Calculated properties

Calculations on a sheet of CuAlTe2 (+6% uniaxial strain in its plane, at right angles to a shortest lattice vector, other dimensions held) with PW91 (remark: doubtful) yield an in-plane uniaxial stress (+ tensile, − compressive) of 2.800 N/m. Calculations on SnSi3Ge4 (Amm2) (-2.4% biaxial strain in the (010) plane) with GFN1-xTB (tight binding) yield a volume of 23.5 Å^3/atom. With DFT-PBE, we obtain for Na4Cr4PAs3 (Pmm2) (+1.6% uniaxial strain along [001]) a net magnetization of 0.75 Bohr magnetons per atom. With DFT-PBE, we obtain for PtSi (P213) a formation energy of -0.47 eV per atom. When PtSi (Pnma) is measured, the formation enthalpy is -120 kJ/mol, or -0.62 eV/atom (298.15 K). Calculations on Al8Te2Se3S3 (P3m1) (on the lattice of Ga8Te2Se3S3) with HSEsol yield a computed direct gap Eg,dir of 2.036 eV. With MACE-MPA-0 (machine-learned potential), we obtain for Na2H2OTe (Pm) (-3% uniaxial strain along [010]) a volume of 18.4 Å^3/atom. Calculations on NiCuAl2 (P4/mmm) (+1.2% biaxial strain in the (001) plane) with DFT-PBEsol yield a wavenumber of the lowest-lying optical phonon at the Brillouin zone centre (negative if imaginary) of 151.6 1/cm. With DFT-PBE, we obtain for Hf3TiC4 (Cmmm) an a-axis length of 6.471 Å, a lattice constant b of 9.152 Å, a c-axis lattice parameter of 3.242 Å, a density of 10.92 g/cc, a mean nearest-neighbor separation of 2.272 Å and a minimum first-shell coordination distance d_min of Hf of 2.289 Å.